Computed values

When orthorhombic Cu2In (No. 63) is calculated with r2SCAN+SOC, the formation energy is 0.0 eV per atom. When Cu2In (η, P63/mmc) is measured, the formation enthalpy is -24 kJ/mol.

When hexagonal AuZn2Ge (No. 194) is calculated with LDA+SOC, the density of states within about 0.2 eV of the Fermi level is 0.378 states/eV per atom.

We ran HSE12s on tetragonal NaSr2AsO (No. 123) and found that its computed band gap is 1.2 eV.

We ran r2SCAN on orthorhombic Hf2CoN (No. 63) and found that its volume is 14 Å³ per atom.

When orthorhombic BaCaGa4O8 (No. 44) (at 10 GPa) is calculated with r2SCAN, the volume is 13 Å³ per atom. In the lab, BaCaGa4O8 (Imm2) at ambient pressure shows a volume of 14.01 Å³/atom (293 K, diffraction).

When orthorhombic Ta4ZrNbW2Co4 (No. 38) (+1.5% (001) biaxial strain) is calculated with mBEEF, the density of states within about 0.4 eV of the Fermi level is 0.901 states/eV per atom.

When trigonal AlGa3P3Sb (No. 156) is calculated with GFN1-xTB (tight binding), the shear modulus (Hill average) is 30.43 GPa, the Young's modulus (Hill average) is 79.04 GPa, the elastic constant C11 is 108.9 GPa, the elastic constant C12 is 48.92 GPa, the elastic constant C13 is 34.33 GPa and the elastic constant C33 is 136.9 GPa.

When trigonal Cd4HgZnSe6 (No. 156) is calculated with MACE-MPA-0 (machine-learned potential), the bulk modulus is 41 GPa.

When hexagonal La2Se2HF (No. 187) is calculated with r2SCAN, the mean electronic relative permittivity is 6.463, the long-wavelength refractive index (mean over directions) is 2.542 and the birefringence (extraordinary less ordinary index) is 0.020.

When monoclinic Sc5BN6 (No. 10) is calculated with r2SCAN, the computed smallest direct gap is 0.558 eV.

When AgAlB4 (P6/mmm) is calculated with r2SCAN, the volume is 9 Å³ per atom.

When rhombohedral InGa5AlP7 (No. 160) is calculated with PBEsol (remark: doubtful), the static dielectric constant is 13.

We ran BEEF-vdW on ScTiZr6Cu4 (I4mm) (+2.4% biaxial strain in the (001) plane, other dimensions held) and found that its density of states within about 0.4 eV of the Fermi level is 0.816 states/eV per atom.

We ran HSE06 on Na2InGaTe4 (I-42m) and found that its lattice constant a is 6.236 Å, its lattice constant c is 14.93 Å, its density is 4.239 g/cm³ and its mean distance to the nearest neighbour is 2.768 Å.

When trigonal AgCaScF6 (No. 143) is calculated with r2SCAN, the lowest optical phonon at the zone centre (negative if imaginary) is 22.39 cm⁻¹, the mean electronic relative permittivity is 2.852, the long-wavelength refractive index (mean over directions) is 1.689 and the birefringence (extraordinary less ordinary index) is 0.037.

When trigonal InGeSbTe3 (No. 156) is calculated with PBEsol, the shear modulus (Hill average) is 26.39 GPa, the Young's modulus (Hill average) is 65.49 GPa, the elastic constant C11 is 80.16 GPa, the elastic constant C12 is 19.59 GPa, the elastic constant C13 is 32.06 GPa and the elastic constant C33 is 53.70 GPa.

When tetragonal HfMnRu2 (No. 123) (cell parameters taken from NbMnRu2) is calculated with r2SCAN-L, the net magnetic moment is 0.8 μB per atom.

We ran HSE12+SOC on tetragonal CdZn3Se4 (No. 115) and found that its lowest optical phonon at the zone centre (negative if imaginary) is 48.05 cm⁻¹.

We ran DD-RSH-CAM on 2H-WS2 (P63/mmc) and found that its computed band gap is 1.6 eV. Measurements on it find a band gap of 1.4 eV (layered van der Waals crystal, 300 K, ionic liquid-gated ambipolar transistor transfer curves).

When orthorhombic Ta2Al3Co3 (No. 21) is calculated with r2SCAN (remark: doubtful), the volume is 14 Å³ per atom.

We ran HSE06 on Mg3BN3 (P63/mmc) (+1.5% biaxial strain in the (0001) plane, other dimensions held) (remark: without LO-TO splitting) and found that its highest zone-center phonon frequency is 1855 cm⁻¹.

We ran rMS-RPBEl on trigonal Cu2Al3 (No. 164) and found that its density of states within about 0.2 eV of the Fermi level is 0.232 states/eV per atom.

When CaLaPdGa (F-43m) is calculated with PBEsol, the density of states within about 0.2 eV of the Fermi level is 0.727 states/eV per atom, the mean Fermi velocity is 4.162 10⁵ m/s, the shear modulus (Hill average) is 18.65 GPa, the Young's modulus (Hill average) is 50.80 GPa, the elastic constant C11 is 75.59 GPa and the elastic constant C12 is 54.18 GPa.

We ran PBEsol on monoclinic Ca2LuWO6 (No. 12) (cell parameters taken from Sr2LuWO6) (remark: without LO-TO splitting) and found that its highest zone-center phonon frequency is 733 cm⁻¹.